Computed values

According to PET-MAD-S 1.6+D3(BJ) (machine-learned potential), GaAl5As6 in C222 has a mean κ_lat (T = 300 K) of 45.03 W/(m·K) and a directionally averaged lattice thermal conductivity at 300 K without isotope scattering of 45.48 W/(m·K).
At the r2SCAN level, Al3 Ga3 In1 Sb7 in R3m (remark: doubtful) shows a mean κ_lat (T = 300 K) of 16.49 W/(m·K), a basal-plane (⊥ c) lattice thermal conductivity at T = 300 K of 19.32 W/(m·K) and a directionally averaged lattice thermal conductivity at 300 K without isotope scattering of 16.78 W/(m·K).
Experiment gives unstrained K1 S2 Sb1 (C2/c) a thermal conductivity of 1.58 W/(m K) (300 K). At the PET-MAD-S 1.6+D3(BJ) (machine-learned potential) level, K1 S2 Sb1 in C2/c (uniaxial strain ∥ [010]: -0.75%) shows a mean κ_lat (T = 300 K) of 1.597 W/(m·K) and a directionally averaged lattice thermal conductivity at 300 K without isotope scattering of 1.602 W/(m·K).
According to r2SCAN, Li1 P1 Sr1 in R-3m has a mean κ_lat (T = 300 K) of 5.826 W/(m·K), a basal-plane (⊥ c) lattice thermal conductivity at T = 300 K of 6.879 W/(m·K), a κph ∥ c at 300 K of 3.721 W/(m·K) and a directionally averaged lattice thermal conductivity at 300 K without isotope scattering of 5.867 W/(m·K).
At the PET-OMAD-S+D3(BJ) (machine-learned potential) level, C4 Ge1 Si3 in P-43m shows a mean κ_lat (T = 300 K) of 227.8 W/(m·K) and a directionally averaged lattice thermal conductivity at 300 K without isotope scattering of 327.0 W/(m·K).
Measurements on GaN (P63mc) find a thermal conductivity of 2 W/(cm K) (wurtzite) and a thermal conductivity of 2 W/(cm K) (single crystal, 1e+18 carriers per cm³, in the basal plane, 298 K, n-type, laser flash). At the r2SCAN level, wurtzite gallium nitride in P6_3mc shows a mean κ_lat (T = 300 K) of 236.5 W/(m·K), a basal-plane (⊥ c) lattice thermal conductivity at T = 300 K of 237.1 W/(m·K) and a directionally averaged lattice thermal conductivity at 300 K without isotope scattering of 324.5 W/(m·K).
According to PET-OMAD-S (machine-learned potential), YAlN2 in P3m1 (-0.5% biaxial strain in the (10-10) plane) has a mean κ_lat (T = 300 K) of 18.56 W/(m·K), a basal-plane (⊥ c) lattice thermal conductivity at T = 300 K of 19.94 W/(m·K), a κph ∥ c at 300 K of 15.81 W/(m·K) and a directionally averaged lattice thermal conductivity at 300 K without isotope scattering of 18.57 W/(m·K).
According to PET-MAD-S 1.6 (machine-learned potential), Cd3SeTe2 in P63mc has a mean κ_lat (T = 300 K) of 2.993 W/(m·K), a basal-plane (⊥ c) lattice thermal conductivity at T = 300 K of 2.981 W/(m·K), a κph ∥ c at 300 K of 3.017 W/(m·K) and a directionally averaged lattice thermal conductivity at 300 K without isotope scattering of 3.031 W/(m·K).